With r2SCAN, we obtain for Hf<sub>2</sub>TiN<sub>3</sub> (space group P-3m1) a net magnetic moment μ of 0.0 μ_B/atom.
With r2SCAN, we obtain for YCuMg3S5 (space group C2/m) a formation energy per atom of -1.6 eV per atom.
Calculations on KNi4O8 (space group R-3m) with r²SCAN+U+rVV10 yield a ρ of 3.86 g/cm3.
Calculations on RbSr3Cu11CoO16 (space group Cm) with HSE06 yield an average volume per atom of 14 Å³/atom.
Calculations on Ca<sub>3</sub>MgO<sub>4</sub> (space group I-43m) with r2SCAN yield a formation energy per atom of -3.1 eV per atom.
With r2SCAN, we obtain for NaHfIr<sub>4</sub>AlSi<sub>2</sub> (space group P4/mmm) a bulk modulus B<sub>0</sub> of 172 GPa.
Calculations on GeSbSe (space group C2/m) with r²SCAN+rVV10 yield a net magnetic moment μ of 0.0 μ_B/atom.
Calculations on the (101̄) surface plane of AgBa₁₈N₆F₁₇ (space group P1, No. 1) with r2SCAN (remark: may be polar) yield a surface energy per unit area of 0.3 J/m².
With r2SCAN, we obtain for TaSiP (space group P4/nmm) a theoretical bandgap energy of 0.0 eV.
Calculations on CsGa4O(OH)3F8 (space group Pm) with HSE06 yield a theoretical band gap with SOC of 5.49 eV.
With r2SCAN, we obtain for Ti<sub>4</sub>N<sub>3</sub> (space group I4/mmm) a G-modulus of 113 GPa and a tensile modulus of 295 GPa.
Calculations on lithium nitrate (space group P4₃32) with r²SCAN+rVV10 yield a formation energy per atom of -1.0 eV per atom. Measurements on LiNO3 (R-3c) find a formation enthalpy of -482.9 kJ/mol (298.15 K, National Bureau of Standards evaluation of thermochemical measurements).
Calculations on the (01-11) surface plane of Ac<sub>2</sub>O<sub>3</sub> (space group P-3m1) with r2SCAN yield a VBM depth below vacuum of 4.6 eV.
Calculations on CsCl-type ScAl with r2SCAN yield a G-modulus of 47 GPa and a tensile modulus of 119 GPa.
Calculations on Mg<sub>3</sub>In<sub>2</sub>AlP<sub>3</sub>Se<sub>2</sub>S (space group Pmn2<sub>1</sub>) with HSE06 (remark: or more) yield a m<sub>h</sub>* in the heaviest direction (HSE06) of 50 m₀.
Calculations on KNa<sub>2</sub>BiO<sub>4</sub> (space group P2/c) with r²SCAN+rVV10 yield an average volume per atom of 14 Å³/atom.
Calculations on ordered In<sub>2</sub>Se<sub>0.5</sub>S<sub>2.5</sub> (space group Pmmn) with derived from a search for surface states (r²SCAN+rVV10) (remark: may differ on a face or cut of like energy; a learned potential puts a cut that couldn't be used 0.05 J/m² lower; the crystal distorts in a learned potential) yield a bulk bandgap retention at the surface with a semilocal functional of 100 %.
With HSE06, we obtain for Mg<sub>3</sub>WN<sub>4</sub> (space group Pmn2<sub>1</sub>) a theoretical lowest direct bandgap of 5.00 eV.
With optB86b-vdW, we obtain for LiBa4SbTe3 (space group P3m1) a formation energy per atom of -1.6 eV per atom.
Calculations on ordered Mg<sub>0.75</sub>Zn<sub>0.25</sub>O (space group Cm) with r2SCAN yield a formation energy per atom of -2.6 eV per atom.
Calculations on HfVO3 (space group R-3) with r2SCAN yield a formation energy per atom of -3.1 eV per atom.
With r²SCAN+rVV10, we obtain for C<sub>6</sub>H<sub>8</sub>O<sub>2</sub>N<sub>2</sub>S (space group P-1) a net magnetic moment μ of 0.0 μ_B/atom.
With r2SCAN, we obtain for the (112) surface plane of LiAg<sub>2</sub>VO<sub>4</sub> (space group I-42m) a surface energy per unit area of 0.5 J/m².
Calculations on Ag<sub>2</sub>HgGeTeSe<sub>3</sub> (space group Cm) with r²SCAN+rVV10 yield a bulk modulus B<sub>0</sub> of 38 GPa.
With r2SCAN, we obtain for Sn<sub>6</sub>Sb<sub>4</sub>OTe (space group Cm) a formation energy per atom of -0.1 eV per atom.
Calculations on Mg<sub>2</sub>GeO<sub>4</sub> (space group P4<sub>1</sub>22) with HSE06 yield an average volume per atom of 10 Å³/atom. In experiments on Mg2GeO4 (Fd-3m), the volume is 10.01 Å³/atom (diffraction).
With r²SCAN+rVV10, we obtain for Ba<sub>9</sub>Ir<sub>2</sub> (space group Im-3) (remark: the magnetic order is undecided) a maximum atomic magnetic moment μ<sub>max</sub> of 0.15 μB, a magnetization of 0.02 T and an absolute DOS spin polarization at E<sub>F</sub> of 21 %.
With PBEsol, we obtain for ZrTaIr<sub>2</sub>SnSb (space group P-4m2) a G-modulus of 76 GPa and a tensile modulus of 201 GPa.
With r2SCAN, we obtain for the (110) surface plane of TaMo<sub>4</sub>Ga (space group Cmmm) a surface energy per unit area of 2.7 J/m².
With HSE06, we obtain for AgCu3TiS4 (space group P-43m) a theoretical bandgap energy of 2.6 eV.
With the study of adsorption in HSE06+D4 (starting from r²SCAN's structures), we obtain for the (0001) surface plane of Pt<sub>3</sub>In<sub>2</sub> (space group P6<sub>3</sub>/mmc) a HSE06-D4 E<sub>ad</sub> of H of -0.75 eV, a HSE06-D4 E<sub>ad</sub> of S of -0.68 eV and a hydrogen adsorption energy minus sulfur adsorption energy using HSE06 with the D4 dispersion correction of -0.08 eV.
With r2SCAN, we obtain for Ag<sub>2</sub>O(SO<sub>4</sub>)<sub>2</sub> (space group I4<sub>1</sub>md) an average volume per atom of 18 Å³/atom.